Computed values

1. zinc-blende MgSe [F-43m]: DFT-PBEsol formation energy -1.21 eV/atom [experimental value: MgSe (phase not stated): formation enthalpy -272.9 kJ/mol, or -1.414 eV/atom]
2. orthorhombic Hf$_{2}$TiVN$_{4}$ [Cmmm, orthorhombic], Zr substituting for Hf (Zr$_{Hf}$), 12.5% Zr substitution: vdW-DF-cx density of states within about 0.4 eV of the Fermi level 0.442 states/eV per atom, spin polarisation near the Fermi level 2.37 %, net spin moment of the cell 3.851 μB, largest spin moment on one atom 1.223 μB
3. tetragonal NaLuO$_{2}$ [I4$_{1}$/amd, tetragonal], (001) facet, 5.0 Å thick film: vdW-DF-C09 (remark: doubtful: it includes the strain energy of another functional's geometry) surface energy 1.16 J/m2
4. orthorhombic YSc$_{4}$N$_{5}$ [Immm, orthorhombic], Zr substituting for Sc (Zr$_{Sc}$) (site 2 of 2), 1 out of 12: DFT (r2SCAN) calculated widest gap near the Fermi level 0.379 eV, calculated gap between filled and empty levels 0.000 eV
5. HfZr2TiSe8 [P2/m]: r2SCAN+D3(BJ) formation energy -1.50 eV/atom
6. hexagonal TaSiC$_{2}$ [P6$_{3}$mc, hexagonal], In substituting for Si (In$_{Si}$), 1 out of 8: DFT-PBE lattice constant a 3.260 Å, lattice constant c 11.11 Å, mean distance from the doped site to its 4 nearest neighbours 2.195 Å, change in volume per atom 2.806 %
7. Mg4H2O5 [P-3m1]: PBE+D3(BJ) electron effective mass 0.39 m_e
8. Cs2Ga2Cl3F3 [R3m]: PET-MAD-S 1.6+D3(BJ) (machine-learned potential) highest zone-centre vibration of the computed cell 484.0 cm⁻¹
9. orthorhombic Sn$_{5}$Ge$_{11}$ [Pmm2, orthorhombic]: r2SCAN+SOC density of states within about 0.4 eV of the Fermi level 0.043 states/eV per atom
10. MoW$_{2}$Se$_{3}$Te$_{3}$, 2D form: DFT (r2SCAN) (remark: doubtful) electron affinity 4.23 eV
11. trigonal In$_{2}$GaAs$_{3}$ [P3m1, trigonal], (11$\bar{2}$0) facet, 8.4 Å thick film: DFT-PBEsol ionization potential 4.96 eV
12. tetragonal SrHBr [P4/nmm, tetragonal], (100) facet, 12.5 Å thick film: HSE06@PBE electron affinity 1.22 eV
13. monoclinic HfTe$_{2}$ [C2/m, monoclinic]: DFT (LDA) volume 27.9 Å³/atom
14. orthorhombic BaSrSnTiO$_{6}$ [Pmm2, orthorhombic]: rigid-ion Morse (force field) (remark: doubtful) elastic Debye temperature 538.2 K
15. rhombohedral CaSnO$_{3}$ [R$\bar{3}$, rhombohedral]: DFT-PBE lattice constant a 5.570 Å, lattice constant c 15.48 Å, density 4.951 g/cm³, mean distance to the nearest neighbour 2.130 Å, mean distance from Ca to its 6 nearest neighbours 2.398 Å [experimental value: a = 5.487, c = 15.287 Å (diffraction); CaSnO3 (perovskite type, Pnma): density 5.572 g/cm³ (X-ray cell volume)]
16. monoclinic AuCu$_{3}$Sn$_{4}$ [C2, monoclinic]: DFT (LDA) density of states within about 0.4 eV of the Fermi level 0.328 states/eV per atom
17. γ-TiCu [P4/nmm], (001) surface, 17.5 Å film: DFT (LDA) surface energy 3.11 J/m2
18. monoclinic KNbO$_{3}$ [Pm, monoclinic], neutral missing O atom (v$_{O}$) (6-fold site), supercell of 30 atoms: RPBE (remark: doubtful) net spin moment of the cell 0.107 μB, largest spin moment on one atom 0.032 μB
19. orthorhombic HfZr$_{2}$N$_{4}$ [Imma, orthorhombic]: DFT-PBE (remark: doubtful: it includes the strain energy of another functional's geometry) energy of mixing from Hf3N4 and Zr3N4 in the Fd-3m structure -6.515 meV/atom
20. tetragonal LaYB$_{4}$C$_{4}$ [P4/m, tetragonal], neutral La antisite on the Y site (La$_{Y}$), vs. pure elements, 40 atoms/cell: PET-OMAD-S (machine-learned potential) formation energy 0.78 eV
21. trigonal PbSiC$_{2}$ [P3m1, trigonal], neutral interstitial Li (Li$_{i}$), vs. pure elements, 36 atoms/cell: PBE+D3 (remark: doubtful: it includes the strain energy of another functional's geometry) formation energy 1.18 eV
22. orthorhombic W$_{2}$S$_{3}$Te [Pmc2$_{1}$, orthorhombic], 2D form, thickness of 2 layers: r2SCAN+D3(BJ) (remark: doubtful) ionization potential 4.02 eV
23. rhombohedral Sn$_{4}$As$_{3}$ [R$\bar{3}$m, rhombohedral], (10$\bar{1}$1) facet, 10.6 Å thick film: PET-MAD-S 1.6 (machine-learned potential) surface energy 0.55 J/m2
24. TiNiCd [P-62m]: DFT (r2SCAN) (remark: doubtful: it relaxed to a cell whose proportions differ from the given one's by over 8%) formation energy -0.07 eV/atom